Computed values

According to HSE06@PBE, GeSi2N4 [Pm] (-1% biaxial strain in the (001) plane) has a calculated VBM–CBM gap of 5.0 eV. At the revPBE level, ordered Zr0.5Ti0.5TaSi2 [Pmmm, no. 47] (at 1.5 GPa) shows a calculated VBM–CBM gap of 0.0 eV. According to PBEsol, rock-salt PbTe [Fm-3m, no. 225] (-0.5% biaxial strain in the (001) plane) has a calculated VBM–CBM gap of 0.6 eV. Measurements on unstrained PbTe (rock salt, Fm-3m) find a band gap of 0.19 eV (4 K, earlier experiment). According to HSE06@PBE, Cd2HgF6 [P-3m1] has a calculated VBM–CBM gap of 3.9 eV. At the r2SCANh level, NaAuTe [P4/nmm, no. 129] shows a calculated VBM–CBM gap of 0.6 eV. According to WC, α-B [R-3m, no. 166] (+1.2% shear strain between [1-100] and [0001]) has a calculated VBM–CBM gap of 1.3 eV. Measurements on unstrained B (phase not stated) find a band gap of 1.55 eV (298 K). According to PBE+D3(BJ), In4AsPN2 [P-42m] has a calculated VBM–CBM gap of 0.0 eV. At the GW (G0W0@PBEsol) level, Ca2AlTaO6 [I4/m, no. 87] (-3% uniaxial strain along [100]) shows a calculated VBM–CBM gap of 6.0 eV. At the PBEsol level, BaSc2ZrO6 [P2_1/c, no. 14] shows a calculated VBM–CBM gap of 3.2 eV. According to r2SCAN, PtCu [P3m1, no. 156] (+2.25% biaxial strain in the (0001) plane, other dimensions held) has a calculated VBM–CBM gap of 0.0 eV. According to PBEsol, CeAgSn [P6_3mc, no. 186] has a calculated VBM–CBM gap of 0.0 eV. At the LDA level, NaH [Fm-3m, no. 225] (+0.5% biaxial strain in the (001) plane) shows a calculated VBM–CBM gap of 3.2 eV. According to PBE, GaScBN3 [P3m1, no. 156] has a calculated VBM–CBM gap of 2.2 eV. According to PBE, In3Ga2AlN6 [P3m1, no. 156] (+1% uniaxial strain along [0001]) (remark: doubtful: the gap is so narrow that the bands may be crossed or inverted) has a calculated VBM–CBM gap of 0.1 eV. At the PBE level, PbRuO3 [R3m, no. 160] (on the lattice of PbZrO3) shows a calculated VBM–CBM gap of 0.0 eV. According to HSE06@PBE, K4CdP2 [R-3m, no. 166] has a calculated VBM–CBM gap of 1.7 eV. At the mBJ level, θ-Al2O3 [C2/m, no. 12] shows a calculated VBM–CBM gap of 6.4 eV. When it is measured, the band gap is 7.4 eV (θ). According to PBE0@PBE, HfZrO4 [Pmmn] has a calculated VBM–CBM gap of 7.0 eV. At the rev-vdW-DF2 level, SnMgS2 [P4mm, no. 99] (on the lattice of SnCdS2) shows a calculated VBM–CBM gap of 0.2 eV. At the LDA level, ordered PbTi0.5Hf0.5O3 [Pmm2, no. 25] (-2% biaxial strain in the (001) plane) shows a calculated VBM–CBM gap of 2.2 eV. According to PBE+D3(BJ), an isolated sheet of Si has a calculated VBM–CBM gap of 0.0 eV. At the HSE06 level, HfSi2O6 [C222, no. 21] shows a calculated VBM–CBM gap of 6.6 eV. According to PBE, Nb2RuC [P6_3/mmc, no. 194] has a calculated VBM–CBM gap of 0.0 eV. According to PBEsol, W2MoSi6 [C222, no. 21] (-0.8% biaxial strain in the (100) plane) has a calculated VBM–CBM gap of 0.0 eV. At the RPBE+SOC level, MoP [P-6m2] (-1.6% uniaxial strain along [0001]) shows a calculated VBM–CBM gap of 0.0 eV. In the lab, unstrained MoP (P-6m2) shows a band gap of 0 eV (a metal, no gap). At the GW (G0W0@LDA) level, h-BN (-2% biaxial strain in the (0001) plane) shows a calculated VBM–CBM gap of 5.1 eV. When unstrained BN (hexagonal (α-BN), P63/mmc) is measured, the band gap is 6.0 eV (approximate). At the HSEsol level, Y3Sc2Ga3N8 [Cm, no. 8] shows a calculated VBM–CBM gap of 2.5 eV. According to r2SCAN, SiO2 [C222_1, no. 20] has a calculated VBM–CBM gap of 6.3 eV. In experiments on SiO2 (quartz, P3121), the band gap is 9.0 eV (approximate). According to PBEsol, Tl2SiBrI5 [I4mm, no. 107] (on the lattice of Cs2SiBrI5) has a calculated VBM–CBM gap of 0.3 eV. At the revTPSS level, Mg3Cu2O4Cl2 [I4/mmm, no. 139] (at 12 GPa) shows a calculated VBM–CBM gap of 0.0 eV. At the PBEsol level, Sn4SiGe3N8 [P1] shows a calculated VBM–CBM gap of 1.1 eV. At the AM05 level, MgAu3 [Pm-3m, no. 221] shows a calculated VBM–CBM gap of 0.0 eV.